Calculated properties

Zn₃PtSn₈ [#221] was studied in vdW-DF3-opt1, where its average volume per atom equals 24 Å^3/atom.
BaRh₂GaAs [#107] was studied in PBEsol, where its average volume per atom equals 20 Å^3/atom.
ordered Hg₀.₂₅Mg₀.₇₅O [#115] was studied in r2SCAN+rVV10, where its average volume per atom equals 13 Å^3/atom.
Within CAM-B3LYP, ordered In₀.₄Al₀.₆P₀.₄Sb₀.₆ [#160] (at a pressure of 2 GPa) is found to have an average volume per atom of 27 Å^3/atom.
NbNi [P4/nmm] was studied in MS-PBEl, where its average volume per atom equals 14 Å^3/atom.
Within r2SCAN+rVV10, Mn₄Rh₄BiSb₃ [#215] is found to have an average volume per atom of 19 Å^3/atom.
Within r2SCAN+rVV10, LaNi₄Ge [#65] is found to have an average volume per atom of 14 Å^3/atom.
Within HSE06, Cu2O [Pn-3m] is found to have an average volume per atom of 13 Å^3/atom. Experiment gives Cu2O (Pn-3m) a volume of 12.97 Å³/atom (diffraction).
Within SG4, KZrF₅ [#71] ((001) in-plane biaxial strain of -1%) is found to have an average volume per atom of 20 Å^3/atom. As measured, unstrained KZrF5 (P-1) has a volume of 13.64 Å³/atom (293 K, diffraction).
Within HISS, Pd₂Pt₃Ag₄ [#42] is found to have an average volume per atom of 16 Å^3/atom.
Within r2SCAN, RuCuAl₆ [#225] is found to have an average volume per atom of 14 Å^3/atom.
KNa2AsO4 [I-42m] was studied in LAK, where its average volume per atom equals 15 Å^3/atom.
Within PET-OMAD-S (machine-learned potential), Ti2Sn [P63/mmc] is found to have an average volume per atom of 18 Å^3/atom. As measured, it has a volume of 17.81 Å³/atom (diffraction).
ZnCdSe2 [Cm] (at 1 GPa) was studied in HSE06, where its average volume per atom equals 25 Å^3/atom.
Within r2SCAN+D4, BeTe [P42/mnm] (-1% uniaxial strain along [110]) is found to have an average volume per atom of 23 Å^3/atom.
Within LDA, AlIrZn₂ [#119] is found to have an average volume per atom of 13 Å^3/atom.
Rb₂LiAlF₆ [#164] ((112̄0) in-plane biaxial strain of -3%) was studied in HSE06, where its average volume per atom equals 15 Å^3/atom.
Within PET-OMAD-S (machine-learned potential), Hf₂TiPt₉ [#164] ((0001) in-plane biaxial strain of -2.25%) is found to have an average volume per atom of 15 Å^3/atom.
NiC2N2S2 [P-1] was studied in rVV10, where its average volume per atom equals 16 Å^3/atom. Experimentally, NiC2N2S2 (C2/m) has a volume of 15.96 Å³/atom (2 K, diffraction).
Within r2SCAN+D3(BJ), CdI2-type silicon disulfide (+0.75% uniaxial deformation along [112̄0]) is found to have an average volume per atom of 18 Å^3/atom. In experiments on unstrained SiS2 (I-42d), the volume is 21.34 Å³/atom (diffraction).
ordered TiS₁.₅Se₀.₅ [#164] was studied in HSE06+D3(BJ), where its average volume per atom equals 19 Å^3/atom.
Within BLYP, rutile niobium dioxide (at a pressure of 2.5 GPa) is found to have an average volume per atom of 12 Å^3/atom. Measurements on NbO2 (I41/a) at ambient pressure find a volume of 11.72 Å³/atom (diffraction).
Within LDA, ordered Sc₀.₅In₀.₂₅Ga₀.₂₅N [#160] is found to have an average volume per atom of 11 Å^3/atom.
Within r2SCAN, ordered Ba₁.₅Sr₀.₅HfSe₃S [#5] is found to have an average volume per atom of 33 Å^3/atom.
Within LDA, Zr₂RuZn [#123] is found to have an average volume per atom of 17 Å^3/atom.
A15 Mo3Sn [Pm-3n] (+1.6% biaxial strain in the (110) plane) was studied in r2SCAN+SOC, where its average volume per atom equals 17 Å^3/atom.
Within SevenNet-0 (machine-learned potential), zinc tungstate [#13] (-2.4% uniaxial deformation along [001]) is found to have an average volume per atom of 11 Å^3/atom. In experiments on unstrained ZnWO4 (P2/c), the volume is 11.07 Å³/atom (293 K, diffraction).
Within PET-OMat-S (machine-learned potential), ordered Cs₀.₅Rb₀.₅CdP [#164] is found to have an average volume per atom of 32 Å^3/atom.
CuPbSb [#198] was studied in HSE06, where its average volume per atom equals 24 Å^3/atom.
Ba6Se3Te2S [C2/m] was studied in HSE06, where its average volume per atom equals 38 Å^3/atom.
MgThBr₆ [#162] was studied in rVV10, where its average volume per atom equals 34 Å^3/atom.
chalcopyrite silver aluminium telluride (-1.6% uniaxial deformation along [110]) was studied in PET-OMAD-S (machine-learned potential), where its average volume per atom equals 30 Å^3/atom. Experiment gives unstrained AgAlTe2 (I-42d) a volume of 29.31 Å³/atom (diffraction).